{"compound": "rutile-type zirconium oxide", "system": "+1% biaxial strain parallel to (001)", "expt.": "unstrained ZrO2 (monoclinic, P21/c): smallest direct gap 5.3 eV (electron energy loss spectroscopy)", "method": "PBEsol", "calculated smallest direct gap [eV]": 3.561}
{"compound": "trigonal RbLiS2", "space_group": "P3m1", "method": "PBE+D3", "calculated smallest direct gap [eV]": 1.400}
{"compound": "trigonal selenium", "space_group": "P3121", "system": "+1.5% biaxial strain parallel to (0001)", "expt.": "unstrained Se (P3221): smallest direct gap 1.95 eV (at an unstated temperature)", "method": "r²SCAN+rVV10", "calculated smallest direct gap [eV]": 1.381}
{"compound": "orthorhombic Ba2LaTaO6", "space_group": "Pmm2", "method": "HSE06", "calculated smallest direct gap [eV]": 4.788}
{"compound": "trigonal Zn2SSe", "space_group": "P3m1", "system": "at 1 GPa", "method": "LDA", "calculated smallest direct gap [eV]": 1.684}
{"compound": "AlSb", "space_group": "F-43m", "system": "+4.5% biaxial strain in the (111) plane, other dimensions held", "expt.": "unstrained AlSb (F-43m): smallest direct gap 2.22 eV (300 K)", "method": "r²SCAN", "calculated smallest direct gap [eV]": 1.133}
{"compound": "rhombohedral lithium bismuthate", "space_group": "R-3", "system": "in the LiNbO3 lattice", "expt.": "unstrained LiBiO3 (Pccn): optical gap 1.63 eV (diffuse reflectance)", "method": "HSE06@PBE", "calculated smallest direct gap [eV]": 3.184}
{"compound": "wurtzite ZnS", "space_group": "P63mc", "expt.": "band gap 3.91 eV (2H, 2 K, gap at Gamma)", "method": "PBEsol0", "calculated smallest direct gap [eV]": 4.004}
{"compound": "BP", "space_group": "P-6m2", "system": "+1% biaxial strain in the (0001) plane", "expt.": "BP (F-43m): smallest direct gap 4.25 eV (film, photo- and electroreflectance)", "method": "HSE06@PBE", "calculated smallest direct gap [eV]": 1.282}
{"compound": "tetragonal tantalum(V) oxide", "space_group": "I4/mmm", "system": "at 5 GPa", "expt.": "Ta2O5 (Amm2) at ambient pressure: band gap 4.0 eV (powder, diffuse reflectance)", "method": "HSE06@PBE", "calculated smallest direct gap [eV]": 3.574}
{"compound": "monoclinic MgZnSe2", "space_group": "Cm", "system": "+2.4% strain along [001], no Poisson relaxation", "method": "PBE", "calculated smallest direct gap [eV]": 1.720}
{"compound": "trigonal K3B2Nb3O12", "space_group": "P31m", "system": "+2.4% biaxial strain parallel to (0001)", "method": "PBE0@PBE", "calculated smallest direct gap [eV]": 4.652}
{"compound": "Zr2GeSiO8", "space_group": "I-4", "method": "LDA", "calculated smallest direct gap [eV]": 4.122}
{"compound": "tetragonal SnSi4C5", "space_group": "I-4m2", "method": "PBEsol", "calculated smallest direct gap [eV]": 1.096}
{"compound": "low clinoenstatite magnesium metasilicate", "expt.": "MgSiO3 (enstatite, Pbca): band gap 8.8 eV (300 K, normal-incidence specular reflectance)", "method": "HSE06", "calculated smallest direct gap [eV]": 6.620}
{"compound": "CuScO2", "space_group": "P63/mmc", "system": "on the lattice of CuInO2", "expt.": "unstrained CuScO2 (3-layer polytype, R-3m): optical gap 3.88 eV (powder, UV-vis absorption spectra)", "method": "PBE", "calculated smallest direct gap [eV]": 2.387}